Crystal & Space group & Method & Result & measured \\
\hline
tetragonal La$_7$Pd$_2$Zn & P4/mbm, #127 & DFT-r2SCAN & EFG tensor eigenvalue V$_{zz}$ for Pd 8.83 ×10²¹ V/m²; (V$_{xx}$ − V$_{yy}$)/V$_{zz}$ at the Pd site 0.04; Pd NQCC (absolute value) 141 MHz; Pd NQR frequency ν$_{NQR}$ (highest line) 42.2 MHz; EFG tensor eigenvalue V$_{zz}$ for Zn 0.25 ×10²¹ V/m²; (V$_{xx}$ − V$_{yy}$)/V$_{zz}$ at the Zn site 0.00 & - \\
cubic MgWFe$_4$ & F$\bar{4}$3m, #216 & DFT-r2SCAN & formation energy 0.20 eV per atom & - \\
cubic ScMgAuZn & F$\bar{4}$3m, #216 & DFT-r2SCAN & calculated E$_g$^SOC 0.00 eV & - \\
trigonal Hf$_2$N$_2$Se & P$\bar{3}$m1, #164 & DFT-r2SCAN & electron density-of-states effective mass 0.71 m_0; effective density of states at the conduction band edge at 300 K 1.5e+19 cm^-3; gap to the next-higher conduction band 1.92 eV; m$_h$* 0.52 m_0; density of states effective mass of holes 0.55 m_0; effective density of states in the valence band at 300 K 1e+19 cm^-3 & - \\
triclinic CsMgFe$_2$Cl$_8$ & P$\bar{1}$, #2 & r²SCAN+U+rVV10 & mean atoms-in-molecules (AIM) basin volume for Cs 37.9 Å³; mean atoms-in-molecules (AIM) basin volume for Mg 5.6 Å³; mean atoms-in-molecules (AIM) basin volume for Fe 12.3 Å³; mean atoms-in-molecules (AIM) basin volume for Cl 31.1 Å³ & - \\
LaNiSi2 & Cmcm & DFT-r2SCAN & occupation n_3p per Si atom 2.9; DOS-weighted average of E − E$_F$ over occupied Si 3p states -3.27 eV & - \\
monoclinic CsK$_3$Zn$_2$Sn$_2$ & Pm, #6 & DFT-r2SCAN & formation energy -0.24 eV per atom & - \\
orthorhombic Cs$_4$Zn$_2$PbSn & Amm2, #38 & DFT-r2SCAN & occupation n_6p per Pb atom 4.0; occupied Pb 6p band centre relative to the VBM -1.03 eV; occupation n_5s per Sn atom 1.7; occupied Sn 5s band centre relative to the VBM -6.45 eV; occupation n_5p per Sn atom 4.0; occupied Sn 5p band centre relative to the VBM -1.09 eV & - \\
tetragonal cobalt manganite & P4$_1$, #76 & r²SCAN+U & local magnetic moment on Co -2.57 μB & - \\
CH14CoN11O7 & I41md & r²SCAN+rVV10 & V/N 8.4 A^3/atom & volume = 8.76 Å³/atom (133 K, diffraction) \\
monoclinic Fr$_3$PuF$_7$ & Cm, #8 & r²SCAN+U & volume magnetization μ$_{0M}$ 0.17 T & - \\
trigonal Mn$_3$Cr$_2$Te$_8$ & P$\bar{3}$m1, #164 & r²SCAN+rVV10 & maximum ρλ over the transport axes 52.4 ×10⁻¹⁶ Ω m²; spin polarization of the current 74 % & - \\
tetragonal ZrTaSb & I4/mmm, #139 & DFT-r2SCAN & mean ε2 over 800–2500 nm (interband only, no Drude term) 30 & - \\
arsenopyrite-type rhodium diphosphide & P2$_1$/c, #14 & r²SCAN shifted to the HSE06 gap & RI at 589 nm (vibration direction 15° from a) 4.65; index of refraction along b at a wavelength of 589 nm 4.91; n(589 nm) at 37° from c 5.12 & - \\
Cu3NiF6 & C2/m & r²SCAN+U & net magnetization 0.00 μB per atom & - \\
trigonal SrLaPt$_2$Zn$_2$ & P$\bar{3}$m1, #164 & DFT-r2SCAN & reflectance at 450 nm 45 %; reflectance at 550 nm 53 %; reflectance at 633 nm 61 %; reflectance at 650 nm 61 % & - \\
La6IrSn2 & P-62m & DFT-r2SCAN & nearest-neighbour La–Ir distance 3.00 Å; nearest-neighbour La–Sn distance 3.39 Å & - \\
orthorhombic Rb$_4$NpPu$_3$O$_{12}$ & Immm, #71 & DFT-HSE06 & calculated energy gap 2.47 eV & - \\
PbCd2Ni2O6 & C2/m & r²SCAN+U & ΔE$_{hull}$ 76 meV atom⁻¹; density ρ 7.82 g/cm^3; energy of formation including the spin-orbit interaction -1.151 eV per atom & - \\
Rb2NaRhF6 & No. 225 & r²SCAN with spin–orbit coupling & electronic band gap at the r2SCAN+SOC level 2.50 eV & - \\
rhombohedral CdIn$_4$As$_4$Se & R3m, #160 & r²SCAN with spin–orbit coupling & energy separation of the spin-split valence bands 0.00 meV; spin-splitting parameter α of the valence band 0.10 eV Å; spin-orbit-induced spin splitting in the conduction band 2 meV; SOC-induced spin-splitting parameter α (conduction band) 0.90 eV Å & - \\
monoclinic Sr$_3$LaCr$_2$Mo$_2$O$_{12}$ & Pm, #6 & r²SCAN+U & hole effective mass along the b axis 1.3 m_0; hole mass along the a-axis 1.6 m_0; hole effective mass along the c axis 28 m_0 & - \\
tetragonal HfTiAs & I4/mmm, #139 & DFT-r2SCAN & total DOS at the Fermi energy calculated with SOC 0.44 per eV per atom & - \\
monoclinic Y$_6$Bi$_2$SbTe$_3$ & C2/m, #12 & r²SCAN+rVV10 & reflectance at 450 nm 34 %; reflectance at 550 nm 31 %; reflectance at 633 nm 28 %; reflectance at 650 nm 27 % & - \\